KCaBe2(BO3)2F (P-31c): calculated and measured properties

Volume: calculated: r2SCAN 10.76 Å³/atom | expt.: 10.73 Å³/atom (293 K, diffraction)